Calculated properties

According to PBE+U, rubidium manganese fluoride (RbMn₂F₅) in #74 has a unit-cell edge length a of 6.480 Å, a cell length b of 7.771 Å and a c of 11.24 Å. According to PBEsol, iron nickel boride (FeNiB₂) in #74 (+4.5% equibiaxial strain in (001)) has a unit-cell edge length a of 3.036 Å, a cell length b of 3.075 Å, a c of 14.08 Å, a density of 6.878 g/cm3, a mean nearest-neighbour distance of 1.923 Å and a minimum first-shell distance around B of 1.808 Å. According to PBE, LuNaSSe in #109 has a mean atomic volume of 23 A^3/atom. At the PBE level, CoCu₃ intermetallic in #65 (remark: doubtful: it includes the strain energy of another functional's geometry) shows a heat of formation of 0.1 eV per atom. According to LAK, Pb2SbVO6 in Amm2 (+1% uniaxial strain along [010]) has a net spin moment of 0.2 μ_B/atom. According to PBE, osbornite (titanium mononitride) has a density of 5.350 g/cm3, a mean nearest-neighbour distance of 2.126 Å, a unit-cell edge length a of 4.251 Å and a ⟨d_NN⟩ (Ti site, 6-fold coordination) of 2.126 Å. In experiments on TiN (Fm-3m), the density is 5.3 g/cm³ and a = 4.242 Å (fcc rocksalt, ceramic, X-ray diffraction). At the WC level, HfZr2CN2 in P-3m1 (on the lattice of HfNb2CN2) shows a theoretical band gap E_g of 0.0 eV. According to PET-MAD-S 1.6 (machine-learned potential), Na2CoAlO4 in C2/m has a lowest ω_opt(Γ) (< 0 if imaginary) of 201.6 cm⁻¹. At the PBE level, lead tungsten oxide (Pb₂WO₅) in #62 shows an electron band mass of 0.80 m_0. At the PET-MAD-S 1.6 (machine-learned potential) level, potassium platinum silicide (K₂PtSi₂) in #164 (remark: without LO-TO splitting) shows a maximum zone-center phonon frequency (no LO-TO splitting) of 664 cm⁻¹. At the PBE level, CuAu-ordered GaAlN2 in P-4m2 (-1% biaxial strain in the (001) plane) (remark: without LO-TO splitting) shows a maximum zone-center phonon frequency (no LO-TO splitting) of 684 cm⁻¹. According to GW (G0W0 from PBE), cesium gallium fluoride (CsGaF₄) in #119 has a theoretical band gap E_g of 9.8 eV. According to RPBE, hafnium tantalum carbide (HfTa₃C₄) in #221 (+1% equibiaxial strain in (111)) has a density of states within about 0.2 eV of the Fermi energy of 0.293 states/eV per atom, a total energy per atom referenced to zero strain of 4.034 meV per atom and an avg. in-plane stress (+ = tension) of 5.590 GPa. According to PBE, platinum iridium nickel silicide (PtIr₂NiSi₄) in #6 has a density of states within about 0.2 eV of the Fermi energy of 0.193 states/eV per atom. At the r²SCAN level, Ba4InNbO8 in C2/m (+1% biaxial strain in the (100) plane) shows a theoretical band gap E_g of 2.9 eV. At the LDA level, ordered Mg₀.₅Zn₀.₅Cl₂ in #115 (+1% strain applied along the [110] axis) shows an electron band mass of 0.41 m_0. At the r²SCAN level, niobium zirconium titanium silicide (NbZrTi₂Si₄) in #47 shows a density of states within about 0.2 eV of the Fermi energy of 0.488 states/eV per atom. At the PBE level, rubidium tin oxide (Rb₂Sn₂O₅) in #123 shows a heat of formation of -1.4 eV per atom. At the PBE level, scandium yttrium nitride (ScYN₂) in #123 shows a theoretical band gap E_g of 0.0 eV. According to PBE, Heusler MnRh2Ge in Fm-3m has a lowest ω_opt(Γ) (< 0 if imaginary) of 159.4 cm⁻¹. According to PET-OMat-S (machine-learned potential), a two-dimensional crystal of cadmium(II) bromide (biaxially strained in plane by +1.5%) has a lowest ω_opt(Γ) (< 0 if imaginary) of 68.31 cm⁻¹. According to PET-OMat-S (machine-learned potential), CuCo₂AuSn₂ intermetallic in #164 has an arithmetic mean of the Voigt and Reuss shear moduli of 24.91 GPa, a Hill-averaged Young's modulus of 70.29 GPa, a C11 of 206.4 GPa, a C12 of 117.1 GPa, a C13 of 84.29 GPa and a C33 of 201.8 GPa. According to PBE, Sc5Al2N7 in C2/m has an electron band mass of 0.28 m_0. According to PBE, Na₄SbTaAs₄ in #23 has a density of 3.958 g/cm3, a mean nearest-neighbour distance of 2.715 Å, a unit-cell edge length a of 6.780 Å, a cell length b of 7.141 Å, a c of 12.03 Å and a ⟨d_NN⟩ (Ta site, 4-fold coordination) of 2.482 Å.